formula & symmetry & case & method & bulk modulus [GPa] & experimental value \\
\hline
MnAlB & Cmmm & - & GGA-PBEsol & 177 & - \\
MgAg2SiS2TeSe & Cc & - & PET-OMat-S (machine-learned potential) & 18 & - \\
ZnAl4As4S & R3m & - & HSE06 hybrid DFT & 74 & - \\
LuFe2CoC & P4/mmm & on the lattice of ScFe2CoC & SevenNet-l3i5 (machine-learned potential) & 222 & - \\
HfNbRuNi & P4mm & - & SevenNet-l3i5 (machine-learned potential) & 191 & - \\
Sc3Rh2Pt & P4/mmm & - & PET-OMAD-S (machine-learned potential) & 140 & - \\
mercuric telluride & F-43m & - & GGA-PBEsol & 42 & bulk modulus = 42.3 GPa \\
TiPtSi & P63mc & - & optPBE-vdW & 156 & - \\